compound  symmetry  case  method  remark  K_0 [GPa]  expt.
cubic perovskite lead titanate  -  -  DFT (PBE)  -  173  PbTiO3 (tetragonal perovskite, P4mm): bulk modulus 85.7 GPa (X-ray diffraction)
Hf2AgCd  P4mm  -  DFT (PBE)  -  96  -
TiPbO₂Se  No. 123  -  SevenNet-l3i5 (machine-learned potential)  -  101  -
palladium  No. 225  -  DFT (PBEsol)  -  208  bulk modulus 184 GPa (fcc)
Al2PAs  P-4m2  -  DFT (PBE)  -  75  -
GeSi₂C₃  No. 156  in the unit cell of PbSi₂C₃  DFT (PBE)  -  90  -
fcc ruthenium  -  -  DFT (PBE)  -  312  Ru (P63/mmc): bulk modulus 320.8 GPa (300 K)
Ni₃Co₃Fe₂  No. 166  -  EAM (force field)  -  152  -
GeSi4C5  Cm  -  PET-OMat-S (machine-learned potential)  -  175  -
AlIn₂NSb₂  No. 156  -  PBE+D4  -  54  -
CsCl-type nickel monoaluminide  -  -  PET-OMat-S (machine-learned potential)  -  158  bulk modulus 158 GPa
ScCu2InO4  P312  -  SevenNet-0 (machine-learned potential)  -  129  -
hexagonal diamond silicon  No. 194  -  MACE-MPA-0 (machine-learned potential)  -  86  Si (diamond, Fd-3m): bulk modulus 98 GPa
AlFe₃O₆  No. 146  -  PET-OMat-S (machine-learned potential)  -  197  -
Mg7Ta  Fm-3m  -  DFT (PBE)  -  53  -
Al₃Ga₂P₃As₂  No. 160  -  PET-OMat-S (machine-learned potential)  -  73  -
ReWO₆  No. 123  -  PET-OMat-S (machine-learned potential)  -  226  -
AlLaPbO₄  No. 107  -  DFT (PBEsol)  -  157  -
ZnHgSeTe  P3m1  -  DFT (PBE)  -  41  -
SnSrO₂S  No. 123  -  SevenNet-0 (machine-learned potential)  -  105  -
In₃AlN₄  No. 221  -  r2SCAN meta-GGA  -  201  -
NbW2Si6  C222  -  MACE-MPA-0 (machine-learned potential)  -  285  -
rock-salt CrN  Fm-3m  -  DFT (PBE)  not the ground state; doubtful  219  bulk modulus 257 GPa (powder, 300 K, synchrotron X-ray diffraction in a large-volume press)
Al₂PbB₂O₇  No. 155  -  SevenNet-l3i5 (machine-learned potential)  -  95  -
B1 strontium oxide  -  -  r²SCAN+D3(BJ)  -  96  bulk modulus 86.7 GPa (rocksalt)
Sc4GaN5  I4/mmm  -  DFT (PBE)  -  196  -
low cristobalite (silica)  -  -  PBE+D3(BJ)  -  28  bulk modulus 11.5 GPa (single crystal, X-ray diffraction under pressure)
Al₂AsSb  No. 160  -  PET-OMat-S (machine-learned potential)  -  57  -
GaTi₂Si  No. 194  -  PET-OMAD-S (machine-learned potential)  -  104  -
Ga2PAs  P3m1  -  r2SCAN meta-GGA  -  80  -
Ga₃SbAs₂  No. 156  -  SevenNet-0 (machine-learned potential)  -  47  -
inverse perovskite PbCa₃O  -  -  DFT (PBEsol)  -  57  -